Computed values

Formula & Space group & System & Method & Bulk modulus [GPa] & experiment \\
\hline
In$_{2}$GaSb$_{3}$ & P3m1 & - & PET-OMAD-S (machine-learned potential) & 43 & - \\
Ca$_{3}$AsSb & Pmm2 & - & PET-OMAD-S (machine-learned potential) & 30 & - \\
AgCuI$_{2}$ & P3m1 & - & DFT-LDA & 46 & - \\
ZrSnTe & P4/nmm & - & DFT-LDA & 98 & - \\
molybdenum & - & - & DFT-LDA & 291 & bulk modulus 272 GPa (body-centred cubic, XRD in diamond-anvil cell) \\
NaAgF$_{2}$ & P4/mmm & - & DFT (PBEsol) & 62 & - \\
nickel selenide & Fm$\bar{3}$m & at 3 GPa & SevenNet-0 (machine-learned potential) & 112 & - \\
NbMo$_{2}$ & P$\bar{3}$m1 & - & DFT (PBEsol) & 248 & - \\